crystal  symmetry  theory  E_form [eV atom⁻¹]  experiment
tetragonal FeAl  P4/mmm  DFT (r2SCAN)  -0.2  FeAl (Pm-3m): formation enthalpy = -50 kJ/mol (thermochemical measurement)
cubic Y₃Au₃Bi₄  I4̄3d  DFT (r2SCAN)  -0.8  -
cubic RhAsSe  P2₁3  r²SCAN+rVV10  -0.7  -
rhombohedral Pb₃SnTe₄  R3̄m  HSE06+D3  -0.4  -
orthorhombic BiInS₃  Pnma  r²SCAN+rVV10  -0.6  -
monoclinic CuGe₂As₃  Cc  DFT (r2SCAN)  -0.1  -
triclinic Lu₇Y₈WO₂₀(O₂)₆  P1  DFT (r2SCAN)  -3.1  -
AgAlSnS4  P4322  r²SCANh  -0.7  -